{"compound": "ZnGeP2", "space_group": "#21", "method": "PET-MAD-S 1.6+D3(BJ) (machine-learned potential)", "average volume per atom [Å³/atom]": 19.6, "experimental value": "ZnGeP2 (I-42d): volume 20.05 Å³/atom (diffraction)"}
{"compound": "SrZnOTe", "space_group": "#186", "method": "PBEsol", "minimum optical phonon frequency ω_min at the Γ point (imaginary modes negative) [cm^-1]": 37.45, "mean high-frequency relative permittivity": 6.283, "direction-averaged lattice contribution to the thermal conductivity at 300 K [W/(m·K)]": 4.192, "basal-plane (⊥ c) lattice thermal conductivity at T = 300 K [W/(m·K)]": 5.330, "c-axis component of the lattice thermal conductivity tensor at 300 K [W/(m·K)]": 1.915, "mean phonon thermal conductivity κph at 300 K, excluding phonon-isotope scattering [W/(m·K)]": 4.257}